1. NdCsS₂ [P6₃/mmc]: PBEsol net spin moment 0.75 μB per atom
2. L21 GaCo₂Fe, +0.75% [111] uniaxial strain: SCAN+rVV10 net spin moment 1.27 μB per atom [lab value: unstrained GaCo2Fe (Fm-3m): saturation moment per atom = 1.26 μB]
3. VK₂Br₃F [Immm]: r2SCAN (remark: not the ground state) net spin moment 0.43 μB per atom
4. Al₂Co₂SiGe [Imma]: rev-vdW-DF2 net spin moment 0.13 μB per atom
5. PbCuCs₂F₆ [Fm-3m], at the lattice parameters of Cs₂AgPbF₆: AM05+U+SOC net spin moment 0.10 μB per atom
6. Cr₃VS₆ [R-3]: r2SCAN (remark: not the ground state) net spin moment 1.10 μB per atom [lab value: V0.25Cr0.75S1.5 (alloy, R-3): saturation moment per atom = 0.092 μB (5 K, SQUID)]
7. Fe₂Sr₂OS₂Cl₂ [I4/mmm]: PBEsol net spin moment 0.88 μB per atom
8. Ir₄FeGe₃ [P4/mmm]: r2SCAN net spin moment 0.52 μB per atom
9. MnMgC₂O₆ [R-3]: r2SCAN net spin moment 0.50 μB per atom
10. vanadium dioxide (VO₂) [Fm-3m], at the lattice parameters of CrO₂: LDA net spin moment 0.33 μB per atom
11. CrCo5 [P-62m], on the lattice of CrIr5: r2SCAN (remark: doubtful) net spin moment 2.22 μB per atom
12. RuNa₂Br₆ [R-3]: rVV10+SOC net spin moment 0.22 μB per atom
13. Mn2CoSn [F-43m], +2% biaxial strain in the (111) plane: MS-PBEl (remark: doubtful: the run may have ended in a false, metastable or unconverged electronic or spin state) net spin moment 2.23 μB per atom [lab value: unstrained Mn2CoSn (F-43m): saturation moment per atom = 0.745 μB (polycrystal, 5 K, SQUID)]
14. ErPt5 [P6/mmm]: WC net spin moment 0.44 μB per atom
15. MoNaCsCl₆ [P312]: r²SCAN+rVV10 net spin moment 0.22 μB per atom
16. MnCaSe₂O₈ [C2/m]: r²SCAN0 net spin moment 0.42 μB per atom
17. FeBr₄ [Cmmm]: SCAN+rVV10 net spin moment 0.00 μB per atom
18. MoHfWO₆ [P1]: LDA (remark: not the ground state) net spin moment 0.00 μB per atom
19. Cr₃N [P-6m2]: r²SCAN-L net spin moment 0.28 μB per atom
20. Ir₂RuVO₈ [Immm]: r2SCAN (remark: doubtful: the cells may be in different spin or electronic states, so their differences needn't come from the stated change) net spin moment 0.12 μB per atom
21. Mn4Al4Si3Ge [I4mm]: r2SCAN net spin moment 0.74 μB per atom
22. ZnRuSr₂O₆ [C2/m]: HSE06 net spin moment 0.20 μB per atom
23. MnCoCaGe₂ [I-4m2]: PBEsol+SOC net spin moment 0.47 μB per atom
24. CrLi₂OF₅ [Cm], at the lattice parameters of Li₂MoOF₅: vdW-DF2 net spin moment 0.11 μB per atom